| Formula | Symmetry | Case | Theory | Remark | Result | experiment |
|---|---|---|---|---|---|---|
| Al<sub>7</sub>As<sub>2</sub>P<sub>3</sub>Sb<sub>2</sub> | R3m | (0001)-plane biaxial strain: -3% | GFN1-xTB (tight binding) | - | average volume per atom 22 A^3/atom | - |
| ordered Hf<sub>0.5</sub>Zr<sub>0.5</sub>GeO<sub>4</sub> | I-4m2 | - | MACE-MPA-0 (machine-learned potential) | without LO-TO splitting | ω<sub>max</sub>(Γ) 850 cm^-1 | - |
| 3R-CuO<sub>2</sub>Rh | - | (0001)-plane biaxial strain: +1.2% | SCAN | - | calculated electronic band gap 1.1 eV | CuO2Rh (R-3m): optical gap 1.9 eV (roughly, at an unstated temperature, by diffuse reflectance, on a powder) |
| As<sub>3</sub>Ga<sub>4</sub>N | P3m1 | - | DFT (PBE) | - | average volume per atom 21 A^3/atom | - |
| cubic O<sub>2</sub>Ti | Fm-3m | - | LAK | - | effective mass of electrons 0.92 m_0 | O2Ti (anatase, I41/amd): electron mass 1 m_e (single crystal) |
| Al2PAs | R3m | -0.5% uniaxial strain along [1-100] | PBE+D4 | - | strain energy per atom 0.197 meV atom⁻¹; axial stress under uniaxial loading (tensile positive) -0.595 GPa | - |
| NaNbS2 | P63/mmc | on the lattice of NaNbSe2 | DFT (PBEsol) | - | calculated electronic band gap 0.3 eV | - |
| C<sub>5</sub>Si<sub>3</sub>V<sub>2</sub> | P3m1 | - | DFT (PBEsol) | - | calculated electronic band gap 0.0 eV | - |
| Br<sub>8</sub>SbV | P2 | -4.5% (010) biaxial strain, out-of-plane dimension fixed | r2SCAN meta-GGA | - | calculated electronic band gap 0.2 eV | - |
| ordered Ba<sub>0.5</sub>Ca<sub>0.5</sub>ZrO<sub>3</sub> | Fm-3m | - | rSCAN | - | calculated smallest valence-to-conduction band gap at the same k-point 3.777 eV | - |
| CoIr3 | Pmmm | - | DFT (PBE) | - | DOS near E<sub>F</sub> (about ±0.2 eV) 1.064 states/eV per atom; spin polarisation of the electronic states near the Fermi level -4.11 %; largest local magnetic moment (spin contribution) 1.184 Bohr magnetons | - |
| Cd<sub>3</sub>Hg<sub>3</sub>SSe<sub>5</sub> | P3m1 | - | DFT (PBE) | - | formation energy per atom -0.4 eV atom⁻¹ | - |
| Ge<sub>2</sub>O<sub>6</sub>PbSr | P4/mmm | - | r2SCAN meta-GGA | - | formation energy per atom -2.0 eV atom⁻¹ | - |
| ordered Si<sub>0.5</sub>Ge<sub>0.5</sub> | P-3m1 | (11-20)-plane biaxial strain: +0.8% | DFT (PBE) | - | strain energy per atom 1.443 meV atom⁻¹; mean in-plane stress σ<sub>∥</sub> (positive = tensile) 1.336 GPa | - |
| ordered InSe<sub>0.125</sub>S<sub>0.125</sub>Te<sub>0.75</sub> | Cmm2 | under 1.5 GPa pressure | DFT (PBE) | - | a-axis length 7.040 angstrom; b-axis length 11.76 angstrom; c-axis length 11.76 angstrom; density 6.122 g/cm³; mean nearest-neighbor separation 2.908 angstrom; minimum first-shell distance around In 2.519 angstrom | - |
| AsClFe | Pmn2<sub>1</sub> | under 2.5 GPa pressure | DFT (PBEsol) | - | a-axis length 3.367 angstrom; b-axis length 5.683 angstrom; c-axis length 4.800 angstrom; density 6.010 g/cm³; mean nearest-neighbor separation 2.238 angstrom; minimum first-shell distance around Cl 2.255 angstrom | - |
| AsGa<sub>2</sub>N | P3m1 | lattice parameters set to Ga<sub>2</sub>NP values | DFT (PBEsol) | - | DOS near E<sub>F</sub> (about ±0.2 eV) 0.123 states/eV per atom | - |
| Ga<sub>2</sub>NP | R3m | under 6 GPa pressure | DFT (PBE) | - | DOS near E<sub>F</sub> (about ±0.2 eV) 0.073 states/eV per atom | - |
| ordered In<sub>0.5</sub>Ga<sub>0.5</sub>P | P3m1 | -1.6% [0001] uniaxial strain | DFT-LDA | - | calculated electronic band gap 0.5 eV | unstrained In0.5Ga0.5P (phase not stated): band gap 1.86 eV (lattice-matched to GaAs; varies with ordering) |
| 1T-NiTe<sub>2</sub> | - | -1% [0001] uniaxial strain | DFT-LDA | - | average volume per atom 21 A^3/atom | unstrained NiTe2 (P-3m1): volume 22.94 Å³/atom (diffraction) |
| In2GaAlS6 | P-6m2 | - | DFT (PBE) | - | effective mass of electrons 0.09 m_0 | - |
| BiClTe | P6<sub>3</sub>mc | +1.6% (0001) biaxial strain, out-of-plane dimension fixed | PBE+D3(BJ) | - | mean nearest-neighbor separation 3.003 angstrom; minimum first-shell distance around Bi 2.987 angstrom; maximum first-shell Bi–neighbour separation r<sub>max</sub> 3.036 angstrom | - |
| CoMnNi | P3m1 | - | SevenNet-0 (machine-learned potential) | - | average volume per atom 11 A^3/atom | - |
| GeSe | - | nanosheet, uniaxially strained in-plane by +2%, normal to a shortest lattice vector | HSE06 hybrid DFT | - | calculated smallest valence-to-conduction band gap at the same k-point 1.348 eV | - |
| Al<sub>2</sub>GaN<sub>3</sub> | Cm | Cm-ordered, unlike-pair fraction 44% | DFT (PBEsol) | - | calculated electronic band gap 3.3 eV | Al2GaN3 (alloy, P63mc): band gap 4.87 eV (film, optical transmittance and reflectance) |
| O<sub>2</sub>TeY<sub>2</sub> | I4/mmm | (001)-plane biaxial strain: -1% | r2SCAN meta-GGA | - | average volume per atom 19 A^3/atom | - |
| Ge3C | Pmn21 | - | PET-OMAD-S (machine-learned potential) | - | θ<sub>D</sub>^el 415.0 K | - |
| Al<sub>7</sub>Mg | R-3m | - | PET-MAD-S 1.6 (machine-learned potential) | - | elastic tensor component C<sub>44</sub> 36.86 GPa | - |
| HfPtSSe<sub>3</sub> | P3m1 | +1.5% [11-20]/[0001] shear strain | PBE+D3(BJ) | - | DOS near E<sub>F</sub> (about ±0.2 eV) 0.108 states/eV per atom; strain energy per atom 0.273 meV atom⁻¹; shearing stress 0.271 GPa | - |
| Ga<sub>2</sub>Ge<sub>2</sub>Te<sub>5</sub> | R3m | - | rev-vdW-DF2 | - | density 6.231 g/cm³; mean nearest-neighbor separation 2.810 angstrom; a-axis length 4.095 angstrom; c-axis length 50.78 angstrom; average Ga-site bond length (6 nearest neighbors) 2.887 angstrom | - |
| HgNi<sub>3</sub>O<sub>4</sub> | Pm-3n | - | DFT (PBE) | without LO-TO splitting | ω<sub>max</sub>(Γ) 489 cm^-1 | - |
| C<sub>7</sub>Si | P-43m | - | DFT (PBE) | - | m<sub>h</sub>* (harmonic average over directions) 0.417 m_0 | - |